Calculated properties

TiTaC2 (R3m) by optB88-vdW -> density of states within about 0.2 eV of the Fermi level 0.353 states/eV per atom, mean Fermi velocity 4.926 10⁵ m/s
TiAl3 (titanium trialuminide) (P4/mmm) by GGA-PBE -> density of states within about 0.2 eV of the Fermi level 0.763 states/eV per atom
ζ′-SnAu5, +2.4% [0001] uniaxial strain, lateral dimensions fixed by rev-vdW-DF2 -> density of states within about 0.2 eV of the Fermi level 0.255 states/eV per atom
tetragonal lanthanum carbide by GGA-PBE -> density of states within about 0.2 eV of the Fermi level 0.306 states/eV per atom, mean Fermi velocity 8.256 10⁵ m/s, shear modulus (Hill average) 33.07 GPa, Young's modulus (Hill average) 88.94 GPa, elastic constant C11 134.6 GPa, elastic constant C12 79.28 GPa
NiCuRu2 (P3m1) by GGA-PBE -> density of states within about 0.2 eV of the Fermi level 1.124 states/eV per atom, mean Fermi velocity 3.077 10⁵ m/s
InTe (indium(II) telluride) (Fm-3m), -2% isotropic strain within the (111) plane by r²SCAN -> density of states within about 0.2 eV of the Fermi level 0.454 states/eV per atom, mean Fermi velocity 9.868 10⁵ m/s, mean in-plane stress, positive in tension -1.399 GPa
YTe (yttrium monotelluride) (P-6m2), cell parameters taken from ZrTe by LDA -> density of states within about 0.2 eV of the Fermi level 1.211 states/eV per atom, mean Fermi velocity 2.857 10⁵ m/s
C15 Al2Ca by vdW-DF-C09 -> density of states within about 0.2 eV of the Fermi level 0.475 states/eV per atom
Ag3LaB2 (P6/mmm) by r²SCAN -> density of states within about 0.2 eV of the Fermi level 0.468 states/eV per atom, shear modulus (Hill average) 50.08 GPa, Young's modulus (Hill average) 131.3 GPa, elastic constant C11 178.2 GPa, elastic constant C12 80.00 GPa, elastic constant C13 95.13 GPa
face-centered cubic palladium, +1.12% shear deformation between [110] and [001] by LDA -> density of states within about 0.2 eV of the Fermi level 2.037 states/eV per atom, mean Fermi velocity 3.034 10⁵ m/s, Drude plasma energy (mean over directions) 7.695 eV, resistivity times mean free path, ρλ (mean over directions) 3.989 10⁻¹⁶ Ω m², energy relative to the unstrained cell 0.456 meV/atom, shear stress 0.939 GPa; vs observed: unstrained Pd (Fm-3m): plasma energy = 5.46 eV (Drude fit by eye to infrared optical constants)
RhAl (rhodium aluminide) (P6_3/mmc) by LDA -> density of states within about 0.2 eV of the Fermi level 0.654 states/eV per atom, mean Fermi velocity 5.156 10⁵ m/s
TiMoSiC (P63mc), on the lattice of TiMoAlC by GGA-PBEsol -> density of states within about 0.2 eV of the Fermi level 0.571 states/eV per atom